1. NbMo2CN2 (space group P3m1), +4.5% shear strain between [0001] and [11-20]: optB88-vdW electronic density of states near the Fermi level (within about 0.2 eV) 0.323 states/eV per atom
2. Ta4Nb3C7 (space group R3m), +1% biaxial strain in the (0001) plane: PET-OMat-S (machine-learned potential) volume 11.4 Å³ per atom
3. cesium germanium chloride (CsGeCl₃) (space group Pm3̄m, no. 221), on the lattice of CsGeBr3: DFT-r2SCAN K_0 15 GPa
4. ferroelectric LiNbO3 (space group R3c), +0.8% uniaxial strain along [0001]: HSE06@PBE computed minimum direct band gap 5.469 eV [expt.: unstrained LiNbO3 (R3c): smallest direct gap 4.0 eV (single crystal, 298 K, direct transition)]
5. Mo₂Co₂Ni (space group I4/mmm, no. 139): DFT (LDA) electronic density of states near the Fermi level (within about 0.2 eV) 1.227 states/eV per atom, degree of spin polarisation around E_F -47.15 %, maximum spin magnetic moment on a single atom 0.933 μ_B
6. W₂SSe₃ (space group P3m1, no. 156), -0.5% uniaxial strain along [1-100]: rev-vdW-DF2 computed bandgap 0.78 eV
7. Al₂ScN₃ (space group P3m1, no. 156), +4.5% uniaxial strain along [1-100], other dimensions held: DFT-PBEsol lowest zone-center optical phonon frequency (negative if imaginary) 84.65 cm^-1, mean clamped-ion dielectric constant 5.598, directionally averaged long-wavelength refractive index 2.366
8. Hf₃Zr₂N₅ (space group Immm, no. 71), -3% uniaxial strain along [010]: DFT-PBEsol volume 11.3 Å³ per atom
9. ScGaAl2N4 (space group P-42m), +0.8% biaxial strain in the (001) plane: DFT-PBEsol unit cell dimension a 4.547 angstrom, cell parameter along the c axis 4.517 angstrom, ρ_calc 3.994 g/cc, average distance from each atom to its closest neighbor 1.942 angstrom, shortest N–neighbor distance in the first coordination shell 1.917 angstrom, longest N–X distance (X = first-shell neighbor) 2.055 angstrom
10. Sr₂NiReO₆ (space group Fm3̄m, no. 225): DFT-PBE (remark: doubtful) net magnetic moment μ 0.04 μB per atom
11. NaCuSe (space group P4/nmm), +1.2% uniaxial strain along [110]: DFT-HSE06 computed bandgap 1.27 eV
12. CaPdF4 (space group I4/mcm): DFT-PBE electron band mass 1.65 m_0
13. PbSc2ZrO6 (space group P21/c): MACE-MPA-0 (machine-learned potential) lowest zone-center optical phonon frequency (negative if imaginary) -88.85 cm^-1
14. Hg₂Zn₂S₃Se (space group Pm, no. 6), on the lattice of Cd2Zn2S3Se: HSE06@PBE computed minimum direct band gap 0.953 eV
15. alpha-silicon nitride (space group P31c, no. 159), +1.6% biaxial strain in the (0001) plane: DFT (LDA) volume 10.6 Å³ per atom [expt.: unstrained Si3N4 (P31c): volume 10.49 Å³/atom (diffraction)]
16. Na3SbAs2I2 (space group Fmm2): DFT-PBEsol lowest zone-center optical phonon frequency (negative if imaginary) -104.4 cm^-1